Relaxed structures from a DFT study of P on La's site in LaAlO3 (R-3c)

They can include metastable forms and reference structures, such as a clean host or a free molecule. Learned potentials proposed many of the starting structures, and made any amorphous part.

A periodic cell (Al16La15O48P, charge +2), relaxed in r2SCAN with forces of up to 0.13 eV/Å left:
80
Lattice="-5.3688 3.0997 8.7405 -5.3688 -3.0997 -8.7405 0 -6.1993 8.7405" pbc="T T T"
Al -5.378 -3.097 -8.687
O -5.875 -1.988 -5.324
P -4.838 -2.833 -4.639
O -5.262 -4.132 -3.864
O -4.273 -2.018 -3.382
O -6.956 -2.356 -2.983
Al -5.509 -3.041 -2.026
O -3.981 -3.844 -1.368
La -5.341 -6.262 -1.075
O -6.601 -4.173 -1.12
La -2.669 -1.525 -1.058
La -8.129 -1.526 -1.043
O -5.474 -1.624 -0.906
Al -2.7 -4.63 -0.033
O -5.157 -7.641 0.928
O -2.676 -3.008 0.917
O -4.145 -5.167 1.019
O -7.837 -3.096 0.988
O -9.422 -0.916 0.974
O -1.469 -0.66 1.017
La -5.359 -3.051 1.148
O -4.109 -0.766 1.181
O -6.825 -5.656 1.281
O -6.826 -0.56 1.261
Al -5.198 -6.191 2.094
Al -8.155 -1.637 2.115
Al -2.641 -1.52 2.194
O -3.742 -6.72 3.133
O -9.37 -2.611 3.109
O -1.353 -2.474 3.133
La -8.093 -4.657 3.217
La -2.657 -4.562 3.238
O -4.053 -2.508 3.205
O -6.755 -2.207 3.303
La -5.307 -0.047 3.272
O -5.556 -4.811 3.377
O -8.821 -0.005 3.411
O -2.867 -0.14 3.459
Al -2.583 -7.547 4.333
Al -5.386 -3.099 4.378
Al -2.765 1.417 4.479
O -7.902 -6.141 5.262
O -2.5 -6.082 5.386
O -5.281 -1.501 5.396
O -6.949 0.656 5.436
La -5.415 -6.026 5.541
O -4.064 -3.901 5.489
O -6.724 -3.758 5.529
O -9.443 -3.746 5.497
O -1.331 -3.575 5.522
La -7.971 -1.636 5.504
La -2.723 -1.563 5.47
O -4.227 0.976 5.466
Al -8.05 -4.635 6.543
Al -5.407 0.003 6.541
Al -2.67 -4.614 6.563
O -9.354 -5.561 7.518
O -3.981 -5.595 7.584
O -6.68 -5.432 7.607
O -1.274 -5.345 7.597
O -6.66 -0.925 7.605
O -3.952 -0.709 7.579
O -8.126 -3.155 7.726
La -5.344 -3.07 7.699
O -5.545 1.512 7.651
O -2.828 -3.172 7.751
Al -2.692 -1.585 8.747
Al -5.38 -6.181 8.775
O -5.254 -4.556 9.706
La -2.662 -4.727 9.801
La -8.038 -4.639 9.794
La -5.435 0.06 9.797
O -6.811 -2.343 9.915
O -4.129 -2.114 9.854
Al -5.345 -3.114 10.903
O -3.732 -3.887 11.867
O -6.548 -4.157 11.964
O -5.443 -1.736 12.177
Al -5.377 -0.039 12.961
La -5.356 -3.053 14.253

A periodic cell (Al16La15O48P), relaxed in r2SCAN with forces of up to 0.19 eV/Å left:
80
Lattice="-5.3688 3.0997 8.7405 -5.3688 -3.0997 -8.7405 0 -6.1993 8.7405" pbc="T T T"
P -5.673 -2.616 -6.143
Al -5.375 -6.149 -4.378
Al -2.72 -1.576 -4.387
O -5.252 -4.718 -3.188
O -6.796 -2.373 -3.19
O -3.994 -2.221 -3.161
Al -5.373 -3.114 -2.242
La -5.342 -6.161 -1.15
O -6.697 -4.002 -1.115
La -8.003 -1.583 -1.092
La -2.734 -1.591 -1.136
O -4.016 -3.826 -1.045
O -5.456 -1.595 -1.041
Al -10.668 -0.043 -0.077
Al -5.362 -0.018 -0.01
O -9.331 -0.898 0.935
O -2.45 -2.967 0.997
O -3.929 -0.769 1.044
O -6.696 -5.621 1.058
O -7.873 -3.124 1.097
La -5.386 -3.072 1.06
O -4.03 -5.265 1.181
O -6.652 -0.725 1.165
O -5.096 -7.881 1.285
O -1.23 -0.411 1.51
Al -5.295 -6.113 2.197
Al -8.089 -1.53 2.202
Al -2.719 -1.572 2.283
O -6.619 -7.49 3.06
O -4.108 -2.545 3.105
O -9.387 -2.467 3.199
La -8.107 -4.598 3.296
La -2.639 -4.646 3.309
O -8.039 0.009 3.261
La -5.421 -0.042 3.323
O -3.981 -6.785 3.361
O -5.656 -4.763 3.368
O -1.453 -2.416 3.367
O -6.739 -2.282 3.36
O -2.978 -0.151 3.48
Al -5.382 -3.123 4.377
Al -2.717 1.458 4.416
O -7.827 -6.157 5.305
O -4.009 -3.977 5.376
O -9.366 -3.93 5.414
La -8.126 -1.502 5.39
O -5.14 -1.519 5.412
O -6.713 0.695 5.429
La -5.345 -6.254 5.47
O -2.501 -6.201 5.487
La -2.62 -1.56 5.474
O -1.305 -3.827 5.588
O -6.693 -3.717 5.601
O -4.084 0.99 5.624
Al -8.037 -4.651 6.543
Al -2.68 -4.66 6.561
Al -5.383 -0.007 6.574
O -9.421 -5.552 7.515
O -6.717 -0.953 7.523
O -4.045 -5.518 7.564
La -5.404 -3.07 7.604
O -6.735 -5.422 7.681
O -8.215 -3.175 7.746
O -2.865 -3.122 7.668
O -4.034 -0.683 7.726
O -1.347 -5.344 7.835
O -5.645 1.492 7.787
Al -2.682 -1.56 8.747
Al -8.037 -1.544 8.733
O -5.297 -4.613 9.774
La -2.834 -4.597 9.751
O -6.712 -2.352 9.817
La -7.924 -4.687 9.867
O -4.025 -2.231 9.903
La -5.335 0.003 9.882
Al -5.36 -3.092 10.932
O -6.674 -3.954 11.971
O -3.953 -3.851 12.011
O -5.464 -1.594 12.075
La -5.385 -3.091 14.163

A periodic cell (Al16La15O48P, charge +1, atomic moments summing to 0.8 μB), relaxed in r2SCAN with forces of up to 0.13 eV/Å left:
80
Lattice="-5.3688 3.0997 8.7405 -5.3688 -3.0997 -8.7405 0 -6.1993 8.7405" pbc="T T T"
Al -5.371 -3.114 -8.687
P -4.747 -3.029 -4.683
Al -7.999 -1.595 -4.376
O -5.17 -4.282 -3.796
O -4.288 -2.096 -3.456
O -6.859 -2.342 -3.071
Al -5.481 -3.047 -2.042
O -3.966 -3.851 -1.342
O -6.608 -4.167 -1.186
La -8.111 -1.531 -1.081
La -5.366 -6.274 -1.04
La -2.66 -1.507 -1.034
O -5.451 -1.637 -0.923
Al -2.698 -4.652 -0.011
O -7.832 -3.064 0.943
O -2.688 -3.036 0.937
O -5.256 -7.684 0.977
O -9.4 -0.898 0.993
O -1.447 -0.704 1.014
O -4.138 -5.25 1.057
O -6.807 -5.525 1.187
La -5.355 -3.108 1.158
O -4.084 -0.762 1.164
O -6.8 -0.557 1.257
Al -8.121 -1.648 2.115
Al -5.344 -6.26 2.204
Al -2.633 -1.537 2.192
O -9.36 -2.665 3.084
O -1.347 -2.489 3.148
O -3.83 -6.835 3.177
La -8.063 -4.705 3.221
La -2.693 -4.593 3.243
O -4.016 -2.45 3.223
O -5.473 -4.681 3.343
O -6.735 -2.223 3.293
La -5.268 -0.023 3.257
O -6.551 -7.14 3.352
O -2.785 -0.103 3.39
O -8.654 -0.139 3.455
Al -2.593 -7.573 4.349
Al -5.364 -3.087 4.367
O -8.018 -6.107 5.354
O -2.527 -6.095 5.375
O -5.288 -1.496 5.388
La -2.702 -1.533 5.434
O -4.148 0.936 5.442
La -5.462 -6.061 5.459
O -4.054 -3.881 5.494
O -6.713 -3.781 5.526
O -9.443 -3.75 5.518
O -1.334 -3.586 5.543
La -7.916 -1.674 5.548
O -6.926 0.675 5.468
Al -5.378 -0.003 6.539
Al -8.065 -4.645 6.562
Al -2.675 -4.625 6.565
O -3.993 -5.601 7.565
O -9.373 -5.536 7.577
O -6.688 -5.451 7.605
O -1.289 -5.386 7.596
O -6.641 -0.936 7.623
O -3.938 -0.733 7.563
O -8.11 -3.164 7.736
La -5.316 -3.101 7.701
O -5.494 1.499 7.651
O -2.819 -3.193 7.772
Al -2.679 -1.578 8.734
Al -5.372 -6.187 8.763
O -5.257 -4.553 9.692
La -8.086 -4.647 9.816
La -5.413 0.047 9.808
La -2.602 -4.707 9.888
O -6.811 -2.346 9.931
O -4.126 -2.107 9.864
Al -5.359 -3.123 10.912
O -6.605 -4.177 11.94
O -3.884 -3.881 11.888
O -5.475 -1.748 12.196
Al -5.37 -0.064 12.984
La -5.322 -3.094 14.242

A periodic cell (Al40La39O120P, charge +2), relaxed in r2SCAN:
200
Lattice="-2.6844 -4.6495 13.1107 8.0532 7.7492 8.7405 -13.4219 1.5498 4.3702" pbc="T T T"
O 1.611 2.569 3.16
O -2.903 -0.09 3.425
O -0.473 0.973 3.382
P 0.571 0.201 4.105
Al -13.401 1.543 4.42
Al -8.045 1.55 4.392
Al -2.781 1.424 4.5
O -2.467 3.135 5.268
O 1.113 1.044 5.353
O 2.844 3.165 5.425
O -6.828 0.687 5.539
O -4.207 0.992 5.509
La -5.391 3.135 5.473
La -0.024 3.256 5.533
O -9.509 1.014 5.614
O -1.58 0.724 5.744
Al -5.38 -0.009 6.569
Al 2.705 4.671 6.569
Al -0.121 0.052 6.703
O -1.228 -1.056 7.593
O -6.659 -0.937 7.629
O -3.941 -0.713 7.598
La -7.976 1.518 7.649
O -9.264 3.605 7.598
O -3.939 3.688 7.595
O 1.409 3.711 7.605
O -1.262 3.925 7.586
O 4.091 3.935 7.61
O -6.61 3.956 7.593
O -9.409 -0.597 7.686
La -2.735 1.562 7.724
O 2.557 6.149 7.734
La 5.387 6.199 7.667
O -11.451 1.507 7.798
O -5.498 1.487 7.754
O -0.077 1.489 7.782
Al -2.679 -1.575 8.732
Al -10.639 3.282 8.717
Al -5.375 3.1 8.751
Al 0.006 3.111 8.765
O -13.254 0.468 9.299
O -2.531 0.05 9.746
O 0.139 4.716 9.745
O -7.927 0.035 9.789
O -9.598 2.19 9.813
O -6.833 2.506 9.844
O -5.225 4.686 9.765
La -2.678 4.667 9.844
La 2.712 4.668 9.845
O -1.38 6.921 9.845
O 6.6 7.074 9.769
O -1.414 -2.399 9.88
O -4.097 -2.15 9.864
La -10.626 -0.11 9.894
La -5.363 -0.014 9.864
La 0.011 0.003 9.901
O -4.131 2.232 9.91
O 1.27 2.283 9.904
O -1.435 2.516 9.854
La -8.003 4.695 9.852
O 3.961 6.92 9.885
O 1.283 7.144 9.893
Al -5.353 -3.106 10.928
Al -8.054 1.546 10.922
Al -2.674 1.549 10.937
Al -5.356 6.199 10.921
Al -0.007 6.198 10.931
Al 5.41 6.205 10.952
O -12.02 0.81 11.803
O -1.217 0.883 11.944
O -1.288 5.241 11.946
O -3.937 -3.795 11.98
La -2.67 -1.587 11.984
O -9.317 0.607 11.993
O -3.905 0.559 12.044
O 1.438 0.594 11.986
O -6.612 0.858 11.966
La -5.367 3.102 12.03
La 0.017 3.114 12.017
O -6.652 5.258 11.967
O 4.052 5.259 11.964
O -3.961 5.499 11.993
O 1.384 5.476 12
O -5.514 7.712 12.029
La -2.7 7.746 12.01
La 2.678 7.705 12.012
O -10.818 -1.606 12.102
La -8.015 -1.576 12.052
O -5.493 -1.604 12.1
O -0.11 -1.592 12.077
O -8.218 3.05 12.051
O -2.838 3.043 12.091
O 2.58 3.032 12.106
La -10.711 3.122 12.067
O -0.162 7.7 12.124
Al -10.734 -0.009 13.104
Al -5.361 -0.03 13.13
Al 0.028 0.021 13.105
Al -8.056 4.649 13.101
Al 2.69 4.645 13.114
Al -2.683 4.651 13.101
O -2.474 -2.973 14.043
O -7.914 -3.042 14.124
O -10.663 1.609 14.074
O -5.214 1.572 14.129
O 0.186 1.608 14.139
O -7.969 6.228 14.115
O -2.451 6.217 14.12
O 2.815 6.251 14.14
O -4.037 8.358 14.092
La -5.321 -3.203 14.189
La -10.71 -3.098 14.227
O -12.158 -0.604 14.199
O -6.802 -0.59 14.215
O -1.42 -0.504 14.17
La -8.055 1.547 14.195
La -2.688 1.597 14.172
La 2.71 1.567 14.199
O -6.781 3.788 14.222
O -1.395 3.778 14.209
O 4.001 3.832 14.231
O -9.475 4.007 14.211
La 0.017 6.191 14.198
La 5.344 6.165 14.172
La -5.416 6.266 14.189
O -9.472 -0.828 14.28
O -4.089 4.04 14.25
O 1.301 4.04 14.251
O -4.132 -0.987 14.389
Al -2.498 -1.518 15.198
Al -2.761 7.667 15.233
Al -13.412 -1.554 15.291
Al -8.009 -1.567 15.295
Al -10.737 3.095 15.299
Al -5.369 3.083 15.289
Al 0.013 3.112 15.286
O -3.974 6.669 16.242
O -14.675 -2.491 16.336
O -11.974 -2.252 16.343
O -6.437 -2.289 16.277
O -6.653 2.137 16.327
O -1.292 2.148 16.341
O -9.322 2.338 16.312
O -3.95 2.33 16.33
O -6.727 6.847 16.319
O -9.254 -2.523 16.379
La -10.709 -0.003 16.39
La -5.391 0.031 16.367
La 0.051 0.087 16.371
O 1.403 2.421 16.378
La -2.689 4.611 16.352
O -0.17 4.633 16.428
La 2.704 4.642 16.398
La -8.06 4.656 16.356
O -2.863 -0.193 16.503
O -8.134 -0.097 16.49
O -5.491 4.502 16.52
O 5.22 4.568 16.486
Al -5.372 6.151 17.358
Al -8.039 1.553 17.471
Al -2.691 1.558 17.481
Al 2.694 1.557 17.483
Al 0.007 6.193 17.487
La -13.42 -1.549 18.517
O -10.565 -1.483 18.477
O 2.843 3.144 18.51
O -7.891 3.188 18.466
O -2.598 3.185 18.476
O -12.155 0.69 18.622
O -6.758 0.724 18.622
O -1.407 0.74 18.615
O -4.069 0.931 18.619
O -9.45 0.96 18.603
O 1.28 0.951 18.607
La -5.366 3.092 18.578
La 0.006 3.116 18.586
O 1.283 5.34 18.605
O -4.086 5.536 18.627
O -1.37 5.551 18.626
O -6.688 5.696 18.67
Al -10.727 -0.004 19.657
Al -5.361 0.008 19.666
Al -8.038 4.66 19.671
Al -2.677 4.65 19.67
O -9.339 3.695 20.692
O -3.977 3.739 20.697
O 1.418 3.716 20.732
O -6.646 3.916 20.717
O -1.281 3.909 20.725
O -10.886 1.487 20.829
O -5.48 1.489 20.834
La -8.044 1.558 20.762
La -2.674 1.578 20.796
La -5.353 6.12 20.82
Al -5.36 3.087 21.851
Al 0.011 3.095 21.862
O -9.449 2.238 22.947
O -5.22 4.691 22.87
O -6.756 2.469 22.97
La -8.054 4.637 22.98

A periodic cell (Al40La39O120P), relaxed in r2SCAN:
200
Lattice="-2.6844 -4.6495 13.1107 8.0532 7.7492 8.7405 -13.4219 1.5498 4.3702" pbc="T T T"
P -0.318 0.474 2.591
O -1.221 1.808 3.074
O 1.425 2.533 3.318
O -2.975 -0.117 3.436
Al -8.033 1.538 4.37
Al -2.705 1.468 4.407
O -2.431 3.134 5.31
O -6.75 0.644 5.436
La -2.589 -1.553 5.459
O -9.414 0.865 5.468
La 0.051 3.028 5.49
O -7.897 3.095 5.468
La -5.375 3.095 5.484
O 2.869 3.111 5.457
O -1.452 0.704 5.562
O 1.359 0.912 5.571
O -4.104 0.982 5.551
Al 0.004 -0.008 6.511
Al -2.664 4.639 6.541
Al -10.765 0.017 6.566
Al -5.361 -0.004 6.564
Al 2.682 4.635 6.554
O -6.661 -0.943 7.589
O -1.288 -0.902 7.649
O -10.724 1.562 7.625
O -3.944 3.675 7.573
O 1.399 3.733 7.613
O -9.318 3.777 7.634
O -1.278 3.97 7.645
La 5.313 6.171 7.599
O -9.336 -0.683 7.666
O -3.98 -0.669 7.695
La -8.079 1.531 7.667
O -5.56 1.515 7.701
La -2.654 1.522 7.655
O -0.13 1.529 7.69
O -6.627 3.996 7.661
O 4.086 3.985 7.671
O 2.544 6.178 7.668
Al -2.67 -1.556 8.742
Al -10.762 3.079 8.725
Al -5.354 3.086 8.741
Al 0.013 3.093 8.743
O -1.376 -2.447 9.813
O -7.852 0.014 9.81
La -5.366 0.001 9.826
La 0.029 0 9.811
La -10.823 0.056 9.755
O -9.42 2.225 9.825
O -4.078 2.195 9.834
O 1.313 2.226 9.83
La -8.055 4.623 9.83
La -2.668 4.645 9.829
La 2.686 4.644 9.836
O -5.151 4.666 9.796
O 0.168 4.654 9.814
O -1.366 6.854 9.799
O 4.078 6.931 9.792
O -4.043 -2.208 9.906
O -13.283 -0.065 9.925
O -2.513 -0.006 9.854
O -6.752 2.487 9.89
O -1.388 2.46 9.869
O 1.339 7.075 9.879
O 6.795 7.365 10.217
Al -5.362 -3.099 10.924
Al -8.049 1.551 10.929
Al -2.674 1.555 10.933
Al -5.371 6.193 10.942
Al 0.012 6.188 10.921
Al 5.354 6.184 11.014
O -6.656 5.242 11.947
O 4.013 5.225 11.9
O -5.545 -1.556 12.024
O -0.169 -1.558 12.031
La -13.403 -1.537 12.009
La -8.1 -1.527 11.976
La -2.66 -1.512 11.963
O -9.335 0.627 11.977
O -3.953 0.623 12.012
O 1.41 0.613 11.978
O -6.647 0.894 12.039
O -1.278 0.902 12.046
La -10.73 3.083 12.009
La -5.373 3.106 12.015
O -2.852 3.09 12.038
La 0.009 3.099 12.023
O -1.302 5.298 11.975
La -2.637 7.724 12.025
O -0.138 7.744 12.005
La 2.658 7.722 12.045
O -10.886 -1.581 12.062
O -12.025 0.876 12.055
O -8.22 3.074 12.075
O 2.493 3.056 12.076
O 1.369 5.518 12.059
O -3.985 5.552 12.062
O -5.642 7.73 12.097
O -3.979 -3.745 12.163
Al -10.729 0.002 13.105
Al -5.362 -0.001 13.108
Al 0.016 -0.008 13.106
Al 2.69 4.641 13.116
Al -8.029 4.669 13.115
Al -2.681 4.651 13.114
La -5.528 -3.033 14.115
O -7.805 6.33 14.11
O -4.014 8.346 14.063
La -10.719 -3.1 14.198
O -7.945 -3.076 14.167
O -4.062 -0.985 14.199
O -9.439 -0.866 14.202
O -6.753 -0.656 14.229
O -1.408 -0.652 14.208
O -5.197 1.542 14.195
O 0.195 1.548 14.191
O -10.544 1.587 14.174
La -8.048 1.56 14.196
La -2.676 1.585 14.196
La 2.703 1.551 14.199
O -1.377 3.734 14.171
O -6.749 3.781 14.204
O 3.999 3.758 14.177
O -4.065 3.991 14.238
O -2.498 6.179 14.209
La -0.013 6.198 14.222
O 2.9 6.219 14.17
O -12.107 -0.63 14.259
O 1.31 4.019 14.272
O -9.411 4.074 14.285
La -5.326 6.199 14.271
O -2.422 -3.245 14.402
Al -13.405 -1.544 15.302
Al -8.058 -1.545 15.303
Al -2.618 -1.471 15.299
Al -10.722 3.108 15.307
Al -5.354 3.097 15.304
Al 0.009 3.086 15.301
O -1.292 2.125 16.335
O -9.323 -2.451 16.375
O -14.729 -2.424 16.354
O -12.019 -2.203 16.427
O -6.594 -2.244 16.358
O -2.94 -0.086 16.448
La -10.725 0.008 16.385
O -8.182 -0.021 16.413
La -5.418 0.043 16.407
La 0.05 -0.003 16.409
O -6.655 2.191 16.363
O -9.334 2.422 16.406
O -3.961 2.409 16.396
O 1.403 2.446 16.43
O -5.488 4.612 16.425
O -0.185 4.608 16.42
O 5.211 4.63 16.417
La -8.02 4.654 16.411
La -2.69 4.657 16.402
La 2.696 4.654 16.373
O -3.948 6.799 16.357
O -6.763 6.923 16.439
Al -8.051 1.547 17.492
Al -2.691 1.529 17.489
Al 2.705 1.553 17.482
Al -5.367 6.242 17.476
Al 0 6.193 17.478
O -2.495 3.112 18.541
O 1.316 5.302 18.531
La -13.307 -1.589 18.624
O -12.128 0.644 18.56
O -6.759 0.646 18.564
O -1.397 0.645 18.556
O -9.445 0.899 18.599
O 1.3 0.912 18.608
O -4.083 0.961 18.639
O -7.888 3.094 18.574
La -5.357 3.135 18.582
La -0.006 3.111 18.56
O 2.887 3.104 18.591
O -4.051 5.309 18.554
O -6.727 5.504 18.644
O -1.371 5.569 18.629
Al -10.716 0.005 19.674
Al -8.041 4.643 19.673
Al -2.679 4.653 19.662
La -2.684 1.542 20.745
O -9.337 3.749 20.733
O -3.983 3.725 20.712
O 1.372 3.759 20.703
La -8.044 1.549 20.767
O -5.553 1.51 20.814
O -10.878 1.553 20.768
O -6.668 3.971 20.814
O -1.305 3.961 20.777
Al -0.006 3.092 21.842
Al -5.361 3.096 21.866
O -9.434 2.198 22.923
La -8.031 4.653 22.909
O -6.758 2.491 23.036
O -5.175 4.655 22.951
Al -7.978 4.612 26.149

A periodic cell (Al40La39O120P, charge +1, atomic moments summing to 0.7 μB), relaxed in r2SCAN:
200
Lattice="-2.6844 -4.6495 13.1107 8.0532 7.7492 8.7405 -13.4219 1.5498 4.3702" pbc="T T T"
O 1.537 2.484 3.211
O -2.852 -0.052 3.342
La -5.343 -0.005 3.274
O -1.209 2.184 3.338
Al -13.416 1.531 4.414
Al -2.633 1.513 4.375
Al -8.057 1.559 4.39
O 1.078 0.98 5.282
La -5.339 3.104 5.442
O -2.574 3.146 5.421
O 2.821 3.135 5.445
La -0.085 3.23 5.448
O -6.799 0.673 5.498
O -4.119 0.936 5.464
O -1.486 0.693 5.636
O -9.5 1.013 5.615
Al -5.355 -0.002 6.549
Al 2.686 4.663 6.567
Al -0.103 0.057 6.698
O -1.227 -1.04 7.58
O -6.646 -0.903 7.633
O -3.935 -0.682 7.613
La -7.968 1.522 7.628
O -9.292 3.607 7.597
O -3.951 3.733 7.648
O 1.42 3.715 7.629
O -6.624 3.984 7.616
O -1.259 3.962 7.608
O 4.096 3.952 7.607
O -9.391 -0.603 7.689
O -5.486 1.527 7.686
O -0.092 1.517 7.734
La -2.734 1.579 7.663
O 2.548 6.162 7.718
La 5.373 6.21 7.664
O -11.355 1.418 7.808
P -12.8 1.579 8.449
Al -2.678 -1.567 8.732
Al -5.377 3.109 8.745
Al -10.652 3.263 8.73
Al 0.006 3.115 8.753
O -13.169 0.329 9.363
O -2.508 0.042 9.748
O -7.933 0.02 9.804
La -5.358 -0.013 9.849
O -9.604 2.178 9.817
O -6.835 2.481 9.82
O -1.431 2.503 9.847
La -8.008 4.694 9.849
O -5.237 4.669 9.803
La -2.684 4.662 9.842
O 0.155 4.698 9.775
La 2.706 4.679 9.846
O -1.395 6.891 9.84
O 6.607 7.053 9.763
O -1.416 -2.423 9.855
O -4.097 -2.155 9.858
La -10.576 -0.139 9.927
La 0 0.003 9.903
O -4.13 2.213 9.871
O 1.256 2.244 9.888
O 3.959 6.903 9.867
O 1.276 7.145 9.888
Al -5.359 -3.105 10.931
Al -8.052 1.547 10.924
Al -2.683 1.548 10.922
Al 2.678 1.546 10.93
Al -5.364 6.199 10.922
Al -0.005 6.2 10.933
Al 5.415 6.206 10.939
O -12.005 0.849 11.821
O -3.952 -3.787 11.987
La -2.693 -1.582 12.024
O -0.136 -1.575 12.048
O -9.311 0.613 12.005
O -3.928 0.586 11.998
O 1.426 0.607 12.007
O -6.618 0.875 11.972
O -1.241 0.886 11.977
O -8.216 3.065 12.031
La -5.36 3.102 12.029
La 0.006 3.107 12.017
O -1.276 5.235 11.957
O -6.648 5.268 11.986
O 4.064 5.285 11.983
O -3.952 5.524 11.998
O 1.395 5.516 12.015
O -5.519 7.723 12.011
La -2.709 7.75 12.009
O -10.83 -1.589 12.077
La -7.998 -1.589 12.066
O -5.508 -1.585 12.069
La -10.709 3.138 12.084
O -2.853 3.056 12.064
O 2.565 3.058 12.068
O -0.194 7.714 12.106
Al -10.732 -0.006 13.111
Al -5.362 -0.012 13.115
Al 0.006 -0.003 13.118
Al -2.683 4.641 13.101
Al 2.689 4.648 13.108
Al -8.058 4.652 13.101
O -7.905 -3.051 14.141
O -2.542 -3.035 14.095
O -10.65 1.592 14.106
O -5.216 1.589 14.127
O -7.973 6.215 14.136
O -2.43 6.206 14.125
La 5.344 6.211 14.147
O -4.033 8.348 14.092
La -10.714 -3.102 14.229
O -12.165 -0.612 14.189
O -6.802 -0.59 14.218
O -1.429 -0.61 14.198
La -8.048 1.544 14.207
La -2.689 1.526 14.192
O 0.16 1.564 14.18
La 2.695 1.564 14.203
O -1.409 3.745 14.203
O -6.796 3.777 14.224
O 3.988 3.804 14.214
O -9.489 4.002 14.191
O 1.288 4.013 14.221
O -4.103 4.055 14.241
La 0.029 6.188 14.185
O 2.825 6.225 14.17
La -5.417 6.259 14.192
La -5.27 -3.17 14.276
O -4.117 -0.88 14.273
O -9.476 -0.848 14.258
Al -2.742 7.653 15.233
Al -13.424 -1.551 15.292
Al -8.035 -1.559 15.298
Al -2.656 -1.604 15.317
Al -5.371 3.082 15.288
Al 0.008 3.108 15.287
O -3.971 6.644 16.225
O -6.592 -2.242 16.339
O -6.641 2.115 16.332
O -9.321 2.381 16.327
O -3.946 2.377 16.337
La -2.679 4.598 16.348
O -6.714 6.878 16.33
O -14.693 -2.47 16.35
O -9.31 -2.512 16.358
O -12.001 -2.225 16.368
La -10.716 -0.009 16.403
La -5.364 -0.013 16.366
O -2.784 -0.035 16.445
La -0.007 0.06 16.36
O -1.263 2.201 16.383
O 1.412 2.439 16.375
La 2.7 4.647 16.394
La -8.065 4.665 16.363
O -0.15 4.659 16.392
O -8.186 -0.065 16.467
O -5.525 4.508 16.508
O 5.2 4.589 16.462
Al -5.368 6.14 17.366
Al 2.679 1.549 17.475
Al -8.046 1.555 17.471
Al -2.685 1.566 17.475
Al 0.018 6.192 17.475
La -13.48 -1.536 18.525
O -10.54 -1.5 18.503
O 2.842 3.128 18.52
O -7.878 3.185 18.477
O -2.601 3.157 18.512
O -12.165 0.649 18.602
O -6.786 0.717 18.619
O -1.42 0.718 18.619
O -4.091 0.909 18.586
O 1.259 0.938 18.591
O -9.47 0.974 18.599
La -5.37 3.083 18.569
La 0.001 3.111 18.583
O 1.289 5.328 18.579
O -4.082 5.488 18.616
O -1.362 5.52 18.611
O -6.7 5.7 18.666
Al -10.731 -0.009 19.655
Al -5.38 0.013 19.676
Al -2.68 4.637 19.675
Al -8.041 4.669 19.664
O -9.337 3.695 20.698
O -3.976 3.747 20.718
O 1.401 3.724 20.717
O -1.285 3.929 20.742
O -6.646 3.95 20.73
O -10.92 1.494 20.809
O -5.49 1.519 20.803
La -8.05 1.554 20.754
La -2.675 1.561 20.786
La -5.359 6.117 20.816
Al -5.366 3.087 21.85
Al 0.014 3.104 21.863
O -9.466 2.216 22.938
O -5.22 4.677 22.896
O -6.771 2.462 22.954
La -8.063 4.643 22.972

A periodic cell (Al16La15O48P, charge +2), relaxed in r2SCAN with forces of up to 0.22 eV/Å left:
80
Lattice="-5.3688 3.0997 8.7405 -5.3688 -3.0997 -8.7405 0 -6.1993 8.7405" pbc="T T T"
Al -7.997 -1.591 -4.416
O -5.023 -4.376 -3.842
O -6.791 -2.323 -3.196
O -4.058 -2.004 -3.114
Al -5.335 -3.017 -2.252
O -6.576 -4.116 -1.278
O -3.947 -3.898 -1.231
La -8.01 -1.573 -1.191
La -2.686 -1.544 -1.119
La -5.377 -6.252 -1.039
O -5.505 -1.663 -0.945
Al -5.377 -0.027 -0.012
O -7.946 -3.019 0.923
O -1.608 -0.59 0.881
O -5.341 -7.68 0.967
La -5.291 -3.182 1.044
O -6.741 -5.415 1.098
O -4.067 -5.336 1.06
O -2.551 -3.086 1.053
O -6.936 -0.52 1.116
O -4.207 -0.905 1.18
O -9.8 -0.938 1.614
Al -7.876 -1.661 2.094
Al -2.663 -1.471 2.109
Al -5.372 -6.272 2.189
O -0.8 -1.946 3.027
O -3.94 -6.879 3.222
O -6.554 -2.226 3.169
O -6.731 -6.946 3.26
La -7.962 -4.817 3.256
O -5.399 -4.654 3.271
La -2.74 -4.724 3.257
O -9.245 -2.601 3.262
O -3.76 -2.486 3.314
P -10.055 -1.197 3.257
La -5.278 0.009 3.255
O -2.815 -0.031 3.286
O -8.655 -0.286 3.482
Al -5.317 -3.123 4.349
Al -2.77 -7.731 4.402
O -2.49 -6.106 5.329
O -8.056 -6.177 5.418
La -5.391 -6.228 5.407
O -6.809 -3.786 5.393
O -1.458 -3.552 5.392
O -5.282 -1.551 5.385
La -2.699 -1.476 5.421
O -4.093 0.848 5.45
O -4.117 -3.976 5.522
O -6.797 0.659 5.462
O -9.528 -3.936 5.596
La -7.902 -1.626 5.583
Al -2.668 -4.657 6.525
Al -5.344 -0.044 6.532
Al -8.046 -4.7 6.572
O -6.587 -5.414 7.527
O -1.18 -5.362 7.451
O -3.913 -5.629 7.628
La -5.303 -3.212 7.624
O -6.618 -0.946 7.629
O -3.938 -0.788 7.562
O -8.088 -3.19 7.692
O -2.756 -3.203 7.724
O -5.389 1.466 7.743
O -9.258 -5.664 7.801
Al -8.035 -1.599 8.724
Al -2.653 -1.584 8.683
Al -0.096 -6.188 8.76
O -5.244 -4.628 9.729
La -5.392 -0.173 9.675
La -8.12 -4.607 9.837
La -2.658 -4.648 9.852
O -6.764 -2.414 9.869
O -4.066 -2.202 9.856
Al -5.383 -3.165 10.903
O -6.714 -4.197 11.939
O -4.013 -3.853 11.98
O -5.54 -1.643 12.08
Al -5.365 -0.22 13.159
La -5.35 -3.218 14.208
